Calculated properties

YbPdSn$_{2}$ (Cmcm, no. 63)
functional: DFT (r2SCAN)
Fermi velocity: 5.21 10⁵ m/s

Pt4Ge3SiTe4 (R3), temperature: 300, bands: hse06, carriers: holes, doping: 19
functional: AMSET without the carriers' screening of phonons (r2SCAN's bands fitted to HSE06's, with spin-orbit coupling)
Seebeck coefficient with 10¹⁹ holes per cm³ at 300 K by AMSET: 283 μV/K
peak power factor with holes at 300 K by AMSET: 138.2 μW/(cm K²)
peak power factor with holes at 300 K by AMSET along the best axis: 142.9 μW/(cm K²)
ratio of the best axis's peak power factor with holes at 300 K by AMSET to the worst axis's at that doping: 1.1
peak figure of merit with holes at 300 K for an assumed lattice: 1.62

C15 ZrV$_{2}$ (Fd-3m, no. 227)
functional: DFT (PBEsol)
density: 6.72 g/cm³
energy above competing phases: 45 meV/atom
states at Fermi level: 1.74 per eV per atom
measured: density 6.4 g/cm³

LiPd$_{2}$Sn (Fm-3m, no. 225)
functional: DFT (r2SCAN)
volume: 15.6 Å³ per atom
measured: volume 15.36 Å³/atom (diffraction)